monoclinic KNaZnO₂ in C2/m by r2SCAN -> hole effective mass in the heaviest direction 8.28 m0, splitting between the top two valence bands at the VBM 0.20 eV, minimum energy separation to the next conduction band for states near the CBM 3.59 eV, minimum VB1–VB2 splitting over states near the VBM 0.10 eV, magnitude of the exchange splitting of the conduction band edge 0.00 eV, absolute VBM offset between spin channels 0.00 eV
rhombohedral Sc₂Ti₃CN₄ in R-3m by r2SCAN -> ΔE_f -1.86 eV atom⁻¹
PdAsH in Imma by PBEsol with the coupling to phonons -> Sommerfeld constant γ 2.99 mJ/(mol K²)
monoclinic Li₂NH in P2₁/m by r2SCAN+D3 -> net magnetic moment μ 0.00 μB/atom
monoclinic NaAsSe₂ in Pm by r2SCAN -> atomic volume 25.7 Å3/atom [measured: NaAsSe2 (Pc): volume = 25.47 Å³/atom (100 K, diffraction)]
tetragonal TbAg₂Si₂ in I4/mmm by PBEsol, Reuss's bound at 300 K -> B_R (300 K, PBEsol) 108 GPa
tetragonal TiSnTe in P4/nmm by PBEsol -> density ρ 7.51 g/cm^3, D(E_F) 0.38 per eV per atom
orthorhombic KIO₂F₂ in Pca2₁ by r2SCAN -> density ρ 3.75 g/cm^3, ΔE vs. competing phases 12 meV per atom, cohesive energy of the solid 3.13 eV atom⁻¹